{"formula": "ordered AlSb0.25As0.75", "sg": "P2_1", "xc": "DFT-PBEsol", "remark": "doubtful: the gap is so narrow that the bands may be crossed or inverted", "calculated VBM–CBM gap [eV]": 0.09}
{"formula": "hexagonal diamond Si", "case": "+2% biaxial strain in the (11-20) plane, other dimensions held", "xc": "CAM-B3LYP", "calculated VBM–CBM gap [eV]": 3.70, "measured": "unstrained Si (4-layer polytype, P63/mmc): band gap = 1.2 eV (optical transmission)"}
{"formula": "Cs2SnS2O8", "sg": "R-3m", "xc": "RS-DDH", "calculated VBM–CBM gap [eV]": 6.49}
{"formula": "Mg2TaPt3", "sg": "P4/mmm", "xc": "DFT-PBEsol", "calculated VBM–CBM gap [eV]": 0.00}
{"formula": "GaSe2", "sg": "P-1", "xc": "r2SCAN+D3(BJ)", "calculated VBM–CBM gap [eV]": 0.74}
{"formula": "GeO", "sg": "Imm2", "case": "at 1 GPa", "xc": "DFT-HSE06", "calculated VBM–CBM gap [eV]": 2.97}
{"formula": "TaPtAl", "sg": "F-43m", "case": "-3.6% uniaxial strain along [110]", "xc": "DFT-HSE06", "calculated VBM–CBM gap [eV]": 0.67}
{"formula": "RbK2InCl4", "sg": "P2/m", "case": "+1.5% biaxial strain in the (001) plane", "xc": "DFT-r2SCAN", "calculated VBM–CBM gap [eV]": 3.77}
{"formula": "Ga2Al2N3P", "sg": "P3m1", "case": "+0.8% uniaxial strain along [1-100]", "xc": "DFT-PBEsol", "calculated VBM–CBM gap [eV]": 0.00}
{"formula": "Hg2Zn3S2Te3", "sg": "R3m", "case": "+1% biaxial strain in the (10-10) plane", "xc": "r2SCAN+rVV10", "calculated VBM–CBM gap [eV]": 0.00}
{"formula": "Na2Se", "sg": "Fdd2", "xc": "DFT-PBEsol", "calculated VBM–CBM gap [eV]": 1.58}
{"formula": "InGa4Al2P7", "sg": "R3m", "xc": "DFT-HSE06", "calculated VBM–CBM gap [eV]": 1.94}
{"formula": "Ba3Cd3SbAs2H3", "sg": "R3", "xc": "HSEsol", "calculated VBM–CBM gap [eV]": 1.73}
{"formula": "Li3Bi", "sg": "P6_3/mmc", "xc": "mBJ+SOC", "calculated VBM–CBM gap [eV]": 0.38, "measured": "Li3Bi (Fm-3m): band gap = 0.7 eV (thermal gap)"}
{"formula": "SnSi5", "sg": "P2/m", "xc": "WC", "calculated VBM–CBM gap [eV]": 0.00}
{"formula": "Te4Sb3AsSe2", "sg": "Cm", "xc": "HSE06+D3(BJ)", "calculated VBM–CBM gap [eV]": 0.30}
{"formula": "Ga4Sb3P", "sg": "P-43m", "case": "-1.5% uniaxial strain along [111]", "xc": "HISS", "calculated VBM–CBM gap [eV]": 0.71}
{"formula": "CuAl3P2Se2", "sg": "P-4m2", "case": "+1% biaxial strain in the (001) plane", "xc": "DFT-HSE06", "calculated VBM–CBM gap [eV]": 1.92}
{"formula": "BiSc3In2N6", "sg": "P3m1", "xc": "DFT-HSE06", "calculated VBM–CBM gap [eV]": 1.38}
{"formula": "MgCdZn3O5", "sg": "Imm2", "xc": "rSCAN", "calculated VBM–CBM gap [eV]": 1.07}
{"formula": "SrCuPb", "sg": "I4_1md", "xc": "HSEsol", "calculated VBM–CBM gap [eV]": 0.00}
{"formula": "LiMgLaPd2", "sg": "I-4m2", "case": "-0.8% uniaxial strain along [100]", "xc": "DFT-HSE06", "calculated VBM–CBM gap [eV]": 0.00}
{"formula": "KLi2F3", "sg": "I4/mmm", "xc": "GW (G₀W₀@HSE06)", "calculated VBM–CBM gap [eV]": 11.92}
{"formula": "GeSi5C2", "sg": "Pmm2", "case": "+2.4% uniaxial strain along [100]", "xc": "DFT-HSE06", "remark": "doubtful", "calculated VBM–CBM gap [eV]": 0.28}